Simulation summary

Calculations on Si3C in P-4m2, tetragonal (biaxially strained by +1.2% in the (001) plane) with rev-vdW-DF2 yield a density of states within about 0.4 eV of the Fermi level of 0.113 states/eV per atom. With SevenNet-0+D3(BJ) (machine-learned potential), we obtain for Sr2CaGa3Ge3H3 in R3 a bulk modulus of 47 GPa. Calculations on a 2D slab of niobium(IV) selenide in P6_3/mmc, hexagonal (4-layer) with PBE+D3(BJ) yield a mean distance to the nearest neighbour of 2.594 Å, a height between the outermost atoms of 21.77 Å and a mean spacing of the layers of 6.127 Å. With PBEsol, we obtain for the Al4PAs2Sb(010) surface in Cm, monoclinic (10.2 Å thick film) a surface energy of 0.7 J/m2. Calculations on Au_Pt (6-fold site) in jacutingaite (HgPt2Se3) (x_Au = 25%) with SCAN yield a density of states within about 0.4 eV of the Fermi level of 0.244 states/eV per atom. With PBEsol, we obtain for NaScSTe in R3m an elastic constant C13 of 24.64 GPa, an elastic constant C33 of 67.41 GPa, an elastic constant C44 of 25.32 GPa, a Poisson's ratio (Hill average) of 0.239, a longitudinal speed of sound in a polycrystal of 4.574 km/s and a transverse speed of sound in a polycrystal of 2.678 km/s. With WC, we obtain for the InAu(110) surface in P4/mmm, tetragonal (10.4 Å thick film) (remark: doubtful: it includes the strain energy of another functional's geometry) a surface energy of 0.4 J/m2. With r2SCAN, we obtain for the IrGe(010) surface in Pnma, orthorhombic (3.6 Å thick film) a work function of 4.8 eV. Calculations on the GeSi4C(010) surface in Cm, monoclinic (5.4 Å thick film) with PET-MAD-S 1.6 (machine-learned potential) yield a surface energy of 1.5 J/m2. With HSE06, we obtain for In2GaAs2Sc3N8 in Pm, monoclinic a calculated band gap of 1.0 eV. Calculations on the (11-20) surface of BaTiNi2Sb2 in R3m (4.3 Å film) with PBEsol yield an ionization energy of 3.5 eV. Calculations on Bi_Se in NiCrSe2 in P-3m1, trigonal (1 out of 18) with PET-OMat-S (machine-learned potential) yield a substitution energy of 1.6 eV. Calculations on the dilead trioxide(010) surface in Cmcm, orthorhombic (11.1 Å thick film) with PBEsol yield an ionization energy of 5.3 eV. With PBE+D3(BJ), we obtain for a sheet of GaS in R-3m (3 layers) an electron affinity of 3.9 eV. Calculations on Te_I (site 3 of 6) in 6H-lead diiodide (1 out of 24) with r2SCAN+rVV10 yield a net spin moment of the cell of 1 μB and a largest spin moment on one atom of 0.326 μB. With PBEsol, we obtain for SnNiBr6 in R3, rhombohedral (remark: doubtful) a hole mass (harmonic mean over directions) of 2.583 m_e. Calculations on the SnNiSb2(11-20) surface in R3m, rhombohedral (4.2 Å thick film) with PBEsol yield a work function of 4.6 eV. With optB88-vdW, we obtain for neutral Va_C in HfTiCN in R3m, rhombohedral (supercell size: 28 atoms, reference: pure elements) (remark: doubtful: it includes the strain energy of another functional's geometry) a formation energy of 1.8 eV. Calculations on Te_Br in ruthenium tribromide in P6_3/mcm, hexagonal (1 out of 18) with PBE+D3(BJ) yield a density of states within about 0.4 eV of the Fermi level of 0.607 states/eV per atom. With PBEsol, we obtain for neutral Va_C in Ge3C in P-6m2, hexagonal (germanium-rich, 32 atoms/cell) a formation energy of 2.1 eV. With PBEsol, we obtain for the fluorite-type lutetium dihydride(110) surface (5.3 Å thick film) a density of states within about 0.2 eV of the Fermi level of 0.306 states/eV per atom. With PBE+D3(BJ), we obtain for Ga_Sn in SnTiS4 in P2/m, monoclinic (1 out of 4) a lattice constant a of 5.489 Å, a lattice constant b of 3.504 Å, a lattice constant c of 6.223 Å, a mean distance from the doped site to its 6 nearest neighbours of 2.475 Å and a change in volume per atom of -2.552 %. With r2SCAN, we obtain for the CdMgS2(11-20) surface in P3m1, trigonal (12.2 Å thick film) an electron affinity of 3.7 eV. Calculations on SiGe3 in P-4m2, tetragonal with Tersoff (force field) yield a volume of 22 Å³/atom. Calculations on the InSc4N5(100) surface in C2/m, monoclinic (13.8 Å thick film) with PBEsol yield a work function of 3.5 eV. Calculations on chalcopyrite zinc silicon diarsenide with PBEsol yield a volume of 22 Å³/atom. Calculations on hafnium titanate in P-42_1m, tetragonal with LDA yield a formation energy of -3.7 eV/atom. Measurements on HfTiO4 (orthorhombic alpha-PbO2 type, disordered, Pbcn) find a formation enthalpy of -2034 kJ/mol (powder, 298 K, oxide-melt solution calorimetry with tabulated oxide enthalpies). Calculations on sulphur in Pm-3m, cubic with PBEsol yield a volume of 16 Å³/atom. Experimentally, S (Fddd) has a volume of 25.52 Å³/atom (diffraction). Calculations on neutral Al_Ru in Al3Ru2 in I4/mmm, tetragonal (supercell of 25 atoms) with r2SCAN yield a density of states within about 0.4 eV of the Fermi level of 0.289 states/eV per atom. With PBEsol, we obtain for Pb5S3Te2 in R-3m, rhombohedral (remark: doubtful) a mean electron effective mass of 0.12 m_e. Calculations on a sheet of Si4H (with Br for the outermost H) with HSE06@PBE yield an ionization energy of 5.7 eV. Calculations on diindium pentatelluride in I4/m, tetragonal with PBEsol+SOC (remark: doubtful: it includes the strain energy of another functional's geometry) yield a formation energy of -0.2 eV/atom. When In2Te5 (phase not stated) is measured, the formation enthalpy is -175.3 kJ/mol (298.15 K).